Computed values

At the DFT (LDA) level, a neutral vacant As site in aluminum arsenide (AlAs) (space group I-4m2) (biaxially strained by -1% in the (001) plane, cell of 32 atoms) (remark: doubtful: the moment doesn't fit the electron count, so bands are partly filled on this k-mesh) shows a net spin moment of the cell of 0.852 μB and a largest spin moment on one atom of 0.113 μB.
At the DFT (PBEsol) level, HfSc3N4 (space group Pm-3m) shows a transverse speed of sound in a polycrystal of 5.169 km/s and an elastic Debye temperature of 759.8 K.
At the DFT (PBEsol) level, the (11-20) surface of wurtzite GaP (space group P63mc) (15.3 Å film) shows a surface energy of 0.8 J/m². Experimentally, GaP (F-43m) has a surface energy of 0.94 J/m² ((110) face, fracture energy, fracture experiments).
At the rev-vdW-DF2 level, Zn substituting for B (site 1 of 2) in BN (space group P3m1) (under +1% of biaxial strain in the (0001) plane, 1 in 18) shows a net spin moment of the cell of 1 μB and a largest spin moment on one atom of 0.178 μB.
At the DFT (r2SCAN) level, a Hg3S2Te(11-20) slab (space group P3m1) (slab thickness = 8.8 Å) shows an electron affinity of 4.5 eV.
At the DFT (PBE) level, a SnPbSi6(11-20) slab (space group R3m) (slab thickness = 4.1 Å) shows a surface energy of 0.6 J/m².
At the DFT (r2SCAN) level, NaLiH4N2 (space group Fdd2) (remark: doubtful: it includes the strain energy of another functional's geometry) shows an energy of formation of -0.5 eV per atom.
According to PBE+D3(BJ), indium phosphide (InP) (space group P4/nmm) has a volume of 21 Å³ per atom. In experiments on InP (F-43m), the volume is 25.41 Å³/atom (diffraction).
According to PBEsol+D3, a Bi atom occupying a Se lattice site in ordered In0.5Ga0.5Se0.5Te0.5 (space group R3m) ((0001) biaxial strain ε∥ = +1% (ordered-cell indexing), 1 of 7 sublattice sites) (remark: doubtful: it includes the strain energy of another functional's geometry) has a substitution energy of 0.9 eV.
According to DFT (PBE), a sheet of 1T-TiTe2 (space group P-3m1) (1 layer) has a work function of 4.7 eV. Measurements on TiTe2 (1T-CdI2 type, P-3m1) find a work function of 5.5 eV ((001) face, very-low-energy electron diffraction).
At the PET-OMAD-S (machine-learned potential) level, a neutral Al antisite on the Ga site in ordered Ga0.8Al0.2As (space group I-4) (relative to the pure elements, supercell of 30 atoms) shows a defect formation energy of -0.2 eV.
At the RPBE level, a β-potassium bismuth sulfide(11-20) slab (slab thickness = 10.2 Å) shows an electron affinity of 3.0 eV.
According to DFT (PBE), a neutral vacant F site in ZrNbF6 (space group Fm-3m) (32-atom simulation cell) has a mean outward shift of the defect site's first shell of neighbours of -0.579 Å and a largest shift of a host atom of 0.662 Å.
At the PET-MAD-S 1.6 (machine-learned potential) level, AgCuSn (space group I4/mmm) shows an energy of formation of 0.1 eV per atom.
According to DFT (PBE), aluminum (Al) has a volume of 17 Å³ per atom. Experiment gives Al (Fm-3m) a volume of 16.41 Å³/atom (diffraction).
At the DFT (PBE) level, In2GaPAs2 (space group Imm2) shows a bulk modulus of 55 GPa.